## hexagonal BN
rVV10 results
calculated smallest direct gap: 4.601 eV
expt.: BN (hexagonal (layered), P63/mmc): smallest direct gap 6.42 eV (film, 300 K, photocurrent excitation spectroscopy)

## Al3PAsSb (space group Cm, #8), at a pressure of 1.5 GPa
TASK results
calculated smallest direct gap: 1.649 eV